First-principles data

| compound | space group | case | functional | remark | volume [Å³ per atom] | measured |
|---|---|---|---|---|---|---|
| tetragonal Ag2MgSiTe4 | I-42m | - | PET-OMat-S+D3(BJ) (machine-learned potential) | - | 30.5 | - |
| orthorhombic In2SnPd | Cmmm | - | DFT-LDA | doubtful: it relaxed to a cell whose proportions differ from the given one's by over 8% | 23.1 | - |
| Cu2HgSnS4 | I-42m | +0.75% biaxial strain in the (001) plane | HSE | - | 21.7 | - |
| IrIn6 | P4/mmm | at 2 GPa | MACE-MPA-0 (machine-learned potential) | - | 23.8 | - |
| monoclinic C2Cl4S2 | P21/c | - | r2SCAN+D3(BJ) | - | 21.9 | - |
| cubic ZnRhIrSi | F-43m | - | r2SCAN+rVV10+SOC | - | 12.8 | - |
| tetragonal TiHf2CN2 | I4/mmm | - | SCAN | - | 11.1 | - |
| monoclinic InHg2CuTe4 | Cm | (010) plane strained biaxially by +3.6% | N12 | - | 34.1 | - |
| hexagonal PdZrGe | P-6m2 | - | SCAN | - | 17.0 | - |
| Pd9InSn2 | P-3m1 | - | r²SCAN | - | 16.0 | - |
| rhombohedral AlGaP2 | R-3m | - | GFN1-xTB (tight binding) | - | 23.1 | - |
| cubic AlAuHf | F-43m | (001) plane strained biaxially by +1% | PET-OMAD-S (machine-learned potential) | - | 20.3 | - |
| tetragonal BeCa2N2 | I4/mmm | - | revTPSS | - | 14.6 | - |
| Na4GaBr5 | I4/m | - | r2SCAN0 | - | 27.3 | - |
| cubic Mo3TiCN3 | Pm-3m | - | HSE | - | 9.8 | - |
| ZrPtSn | F-43m | +3% uniaxial strain along [001] | WC | - | 21.4 | - |
| orthorhombic Sn2PtCdO6 | Cmmm | P = 3 GPa | r²SCAN | - | 12.4 | - |
| orthorhombic Ca3SiO | Imma | (001) plane strained biaxially by -1% | GGA-PBEsol | - | 19.9 | unstrained Ca3SiO (Pnma): volume 20.98 Å³/atom (diffraction) |
| tetragonal ZrHf3C2N2 | P4mm | - | HSE12s | - | 12.1 | - |
| rhombohedral In7As2Sb5 | R3m | - | r2SCAN+D3(BJ)-ATM | - | 32.9 | - |
| FePd3 | P4/mmm | - | EAM (force field) | - | 14.0 | - |
| tetragonal PbCuNi2 | I4/mmm | - | DFT-LDA | - | 13.0 | - |
| Sr6SnGeNF | F-43m | - | SevenNet-0+D3(BJ) (machine-learned potential) | - | 27.3 | - |
| cubic MnCr2Ta | F-43m | (111) plane strained biaxially by -1.2% | PET-OMat-S (machine-learned potential) | - | 12.8 | - |
| rhombohedral TiHfCN | R3m | P = 7.5 GPa | HSE | - | 10.6 | - |
| tetragonal Nb3Hf | P4/mmm | - | optB88-vdW | - | 18.9 | - |
| NaAg2Cl3 | I4/mmm | - | r2SCAN+D3(BJ) | - | 20.9 | - |
| rhombohedral Ir4As4TeSe3 | R3 | - | GGA-PBEsol | - | 18.0 | - |
| Sc3VP4 | P3m1 | - | PET-OMat-S (machine-learned potential) | - | 17.6 | - |
| cubic VHf3C4 | Pm-3m | - | PET-MAD-S 1.6 (machine-learned potential) | - | 11.7 | - |
| HgTe | F-43m | - | GGA-PBEsol | - | 34.6 | volume 33.85 Å³/atom (diffraction) |
| Sr2In2PAs | P-6m2 | - | HSE | - | 28.8 | - |